{"compound": "In₄Te₂SeS", "space_group": "P3m1", "method": "PET-OMat-S+D3(BJ) (machine-learned potential)", "mean atomic volume [A^3/atom]": 31.5}
{"compound": "γ-GaSe", "space_group": "R3m", "system": "+1.5% biaxial strain in the (0001) plane", "method": "rVV10", "mean atomic volume [A^3/atom]": 26.1, "lab value": "unstrained GaSe (P63/mmc): volume = 24.13 Å³/atom (diffraction)"}
{"compound": "NaSr₂SiI", "space_group": "P4mm", "method": "PBEsol", "mean atomic volume [A^3/atom]": 42.0}
{"compound": "AlNbP2Cl2", "space_group": "P2/m", "method": "rev-vdW-DF2", "mean atomic volume [A^3/atom]": 20.0}
{"compound": "HfZrTi₂O₈", "space_group": "Pmmm", "method": "PBE", "mean atomic volume [A^3/atom]": 11.9}
{"compound": "ThSb₂", "space_group": "P4/nmm", "method": "PET-OMat-S (machine-learned potential)", "mean atomic volume [A^3/atom]": 29.9, "lab value": "volume = 28.97 Å³/atom (diffraction)"}
{"compound": "MgZn2O3", "space_group": "P63mc", "method": "r²SCAN", "mean atomic volume [A^3/atom]": 11.8}
{"compound": "Ga₂AlN₂P", "space_group": "P3m1", "method": "r²SCAN", "mean atomic volume [A^3/atom]": 13.7}
{"compound": "zincblende BP", "space_group": "F4̄3m", "system": "+1.5% biaxial strain in the (001) plane", "method": "PBEsol", "mean atomic volume [A^3/atom]": 12.1, "lab value": "unstrained BP (F-43m): volume = 11.68 Å³/atom (diffraction)"}
{"compound": "WGePbO₆", "space_group": "P2", "system": "at 1 GPa", "method": "PET-OMAD-S (machine-learned potential)", "mean atomic volume [A^3/atom]": 18.5}
{"compound": "ordered AlAs₀.₄Sb₀.₆", "space_group": "I4̄m2", "system": "+1.5% biaxial strain in the (001) plane", "method": "SevenNet-l3i5 (machine-learned potential)", "mean atomic volume [A^3/atom]": 28.2}
{"compound": "Mo₂Re₂S₅Se₃", "space_group": "Pm", "method": "PBE+D3(BJ)", "mean atomic volume [A^3/atom]": 17.9}
{"compound": "InGaNAs", "space_group": "R3m", "method": "PET-OMat-S (machine-learned potential)", "mean atomic volume [A^3/atom]": 19.5}
{"compound": "Y₂InN₃", "space_group": "P3̄m1", "system": "at 10 GPa", "method": "PBEsol", "mean atomic volume [A^3/atom]": 13.0}
{"compound": "hexagonal Mg₂Ni", "system": "-3% uniaxial strain along [0001]", "method": "PET-OMat-S (machine-learned potential)", "mean atomic volume [A^3/atom]": 16.7, "lab value": "unstrained Mg2Ni (P6222): volume = 17.17 Å³/atom (diffraction)"}
{"compound": "HfZrGe2O8", "space_group": "I-4m2", "method": "r2SCAN+rVV10", "mean atomic volume [A^3/atom]": 11.7}
{"compound": "Zr", "space_group": "Fm-3m", "method": "LDA", "mean atomic volume [A^3/atom]": 21.6, "lab value": "Zr (Im-3m): volume = 23.72 Å³/atom (diffraction)"}
{"compound": "HfZrO4", "space_group": "P-4m2", "system": "+1.6% biaxial strain in the (001) plane", "method": "SevenNet-0+D3(BJ) (machine-learned potential)", "mean atomic volume [A^3/atom]": 11.5}
{"compound": "Cr₃Co₃Ir₂", "space_group": "P6̄m2", "system": "+0.8% biaxial strain in the (0001) plane", "method": "r²SCAN", "mean atomic volume [A^3/atom]": 11.7}
{"compound": "NbN", "space_group": "P6₃mc", "method": "PBEsol", "mean atomic volume [A^3/atom]": 12.9, "lab value": "NbN (Fm-3m): volume = 10.52 Å³/atom (diffraction)"}
{"compound": "AgGa4", "space_group": "Ccce", "method": "PBE", "mean atomic volume [A^3/atom]": 19.5}
{"compound": "cubic BaTiO₃", "system": "-3% biaxial strain in the (001) plane", "method": "MACE-MPA-0 (machine-learned potential)", "mean atomic volume [A^3/atom]": 12.7, "lab value": "unstrained BaTiO3 (Pm-3m): volume = 12.87 Å³/atom (diffraction)"}
{"compound": "Ta₂MoCo₉", "space_group": "R3m", "system": "-1.6% biaxial strain in the (0001) plane", "method": "PBEsol", "mean atomic volume [A^3/atom]": 11.1}
{"compound": "SrGdSi₄N₇", "space_group": "P6₃mc", "method": "PBE+U", "mean atomic volume [A^3/atom]": 12.3}
{"compound": "C36 TiCo2", "space_group": "P63/mmc", "system": "+1% uniaxial strain along [0001]", "method": "MEAM (force field)", "mean atomic volume [A^3/atom]": 12.2, "lab value": "unstrained TiCo2 (Fd-3m): volume = 12.55 Å³/atom (diffraction)"}
{"compound": "AgCu5Sn2", "space_group": "Pm", "system": "+3% biaxial strain in the (100) plane", "method": "MACE-MPA-0 (machine-learned potential)", "mean atomic volume [A^3/atom]": 15.7}
{"compound": "InAlCO", "space_group": "P6₃mc", "method": "PBEsol", "mean atomic volume [A^3/atom]": 12.3}
{"compound": "MgCd3Te4", "space_group": "Cm", "system": "+1.2% biaxial strain in the (010) plane", "method": "LDA", "mean atomic volume [A^3/atom]": 33.9}
{"compound": "Ag", "space_group": "Fm-3m", "method": "r²SCAN", "mean atomic volume [A^3/atom]": 17.3, "lab value": "volume = 16.87 Å³/atom (diffraction)"}
{"compound": "NaLiTa₂O₆", "space_group": "P4/mmm", "method": "PBEsol", "mean atomic volume [A^3/atom]": 12.2}
{"compound": "γ-Nb4N3", "space_group": "I4/mmm", "system": "+0.75% biaxial strain in the (110) plane", "method": "PBE", "mean atomic volume [A^3/atom]": 12.1}
{"compound": "alpha-quartz SiO₂", "space_group": "P3₁21", "system": "-3% biaxial strain in the (0001) plane", "method": "non-SCC DFTB (tight binding)", "mean atomic volume [A^3/atom]": 11.6, "lab value": "unstrained SiO2 (P3221): volume = 12.54 Å³/atom (diffraction)"}